Task: estimate the HSE06 hybrid DFT result for LuSc(BO3)2 (R-3).
Answer: theoretical least direct gap 6.59 eV

Task: estimate the HSE06 hybrid DFT result for Ba2La2Cu2HgSiO10 (Fmm2).
Answer: theoretical least direct gap 2.80 eV

Task: estimate the HSE06 hybrid DFT result for Pb2VO2F5 (P-1).
Answer: theoretical least direct gap 3.95 eV

Task: estimate the r2SCAN meta-GGA result for Ca2SbF4 (R-3m).
Answer: theoretical least direct gap 2.46 eV

Task: estimate the HSE06 hybrid DFT result for Cs2PtF6 (P-3m1).
Answer: theoretical least direct gap 5.08 eV, density 5.38 g/cm³ and energy above competing phases 9 meV/atom

Q: What does DFT (PBE) give for Na2S2O7 (P1)?
A: The theoretical least direct gap is 5.00 eV.

Q: What does HSE06 hybrid DFT give for Na2O2 (Pnma)?
A: The theoretical least direct gap is 4.59 eV.

Q: What does r2SCAN meta-GGA give for Si7O2N7H3 (P1)?
A: The theoretical least direct gap is 6.13 eV.

Task: estimate the HSE06 hybrid DFT result for Mg3UN4 (I4/mmm).
Answer: theoretical least direct gap 2.88 eV

Q: What does r2SCAN+D4 give for ordered Hg0.75Zn0.25Br (C2/m)?
A: The theoretical least direct gap is 1.66 eV.

Q: What does DFT (PBE) give for BeAl2O4 (Fd-3m)?
A: The theoretical least direct gap is 6.40 eV.
In the lab, BeAl2O4 (Pnma) shows a band gap of 9.0 eV (single crystal, 300 K, estimate from VUV reflection and luminescence excitation spectra).

Q: What does HSE06 hybrid DFT give for In2WO6 (P21212)?
A: The theoretical least direct gap is 4.14 eV.

Task: estimate the HSE06 hybrid DFT result for K3ZnPH2 (R3m).
Answer: theoretical least direct gap 2.08 eV

Q: What does HSE06 hybrid DFT give for BeSiO3 (Aem2)?
A: The theoretical least direct gap is 7.73 eV, the density is 2.67 g/cm³ and the energy above competing phases is 23 meV/atom.

Q: What does r2SCAN meta-GGA give for MgIn2Te4 (I-4)?
A: The theoretical least direct gap is 1.72 eV.

Q: What does r2SCAN+rVV10 give for Cs8Co2S5Br3 (Cm)?
A: The theoretical least direct gap is 0.66 eV.